Crystal; Symmetry; Case; lab value; Theory; Remark; Result
Sn2NaAs2; R-3m; -; volume 25.55 Å³/atom (diffraction); DFT (r2SCAN); -; volume per atom 25.9 Å3/atom
AlCu3Ti; Cmcm; -; -; DFT (r2SCAN); -; "electronic density of states near the Fermi level (within about 0.2 eV) 0.411 states/eV per atom; VRH shear modulus G 63.19 GPa; Young's modulus E in the Hill approximation 166.4 GPa; isotropic Poisson ratio (VRH) 0.317; longitudinal wave velocity of the polycrystalline aggregate 5.886 km/s; speed of sound (shear waves, polycrystal) 3.050 km/s"
C2H6N10S2; P-1; -; -; HSEsol; -; calculated band gap Eg 3.38 eV
BeCd3SeTe3; P3m1; -; -; MVS; -; calculated direct band gap 1.968 eV
CdCu2Y2; Immm; on the lattice of La2Cu2Cd; -; DFT-PBEsol; -; electronic density of states near the Fermi level (within about 0.2 eV) 0.781 states/eV per atom
Mo3Se2S2Te2; Cm; at 4.5 GPa; -; hybrid DFT (HSE06); doubtful; me* 0.53 m0
InMgAg2Sr12; Cmmm; -; -; hybrid DFT (HSE06); -; calculated band gap Eg 0.00 eV
Al5NiCoTi4; Pm; -; -; EAM (force field); doubtful: it relaxed to a cell whose proportions differ from the given one's by over 8%; volume per atom 16.6 Å3/atom
ordered GeCdSe0.5Te1.5; P3m1; -; -; rev-vdW-DF2; -; volume per atom 32.7 Å3/atom
Al2CaSb; P4/mmm; -; -; DFT (r2SCAN); doubtful; mean Fermi velocity ⟨vF⟩ 7.606 10⁵ m/s
ZnCd2Mg3Se6; P-4m2; -; -; DFT (LDA); doubtful: it includes the strain energy of another functional's geometry; formation energy per atom -0.88 eV/atom
1T-VS2; -; at 3 GPa; -; r2SCAN+D3(BJ); -; dilatation ΔV/V -5.451 %
Mn2V; Fd-3m; -; -; MACE-MPA-0 (machine-learned potential); -; bulk elastic modulus 198 GPa
MgBaO2; P4/mmm; -; -; OFR2; -; formation energy per atom -2.09 eV/atom
Ni2FeSe4; C2/m; spins up-up-down; -; DFT-PBEsol; -; magnetization M 0.01 μB per atom
Cu3PbO2Se2; Fmm2; -; -; hybrid DFT (HSE06); -; formation energy per atom -0.38 eV/atom
Cr6InSi; Pm-3; -2% biaxial strain in the (001) plane; -; DFT-PBEsol; -; "electronic density of states near the Fermi level (within about 0.2 eV) 0.612 states/eV per atom; strain-induced change in total energy 14.84 meV/atom; average in-plane normal stress (+ tensile, − compressive) -9.914 GPa"
Ni3CuO; Pm-3m; -; -; WC; -; formation energy per atom -0.16 eV/atom
Ni2PtGe4; R-3m; -; -; DFT (r2SCAN); -; "a 3.817 angstrom; unit cell dimension c 25.40 angstrom; volumetric mass density 9.372 g/cc; mean nearest-neighbor separation 2.444 angstrom; d_min(Pt–first shell) 2.568 angstrom; largest Pt–ligand distance in the first coordination shell 2.588 angstrom"
BiCu2Ba2As; Pmmn; -; -; PET-MAD-S 1.6 (machine-learned potential); -; volume per atom 27.9 Å3/atom
thortveitite-type Sc2Ge2O7; -; at 6 GPa; -; DFT (r2SCAN); -; volume per atom 12.1 Å3/atom
NaBrF6; R-3m; -; -; hybrid DFT (HSE06); -; volume per atom 14.1 Å3/atom
Ac2SeTeCl2; P-3m1; -; -; SevenNet-l3i5 (machine-learned potential); without LO-TO splitting; highest-frequency Γ mode without LO–TO splitting 234 1/cm
ordered AgInS0.5Te1.5; C2; at 3 GPa; -; HSEsol; -; calculated band gap Eg 1.08 eV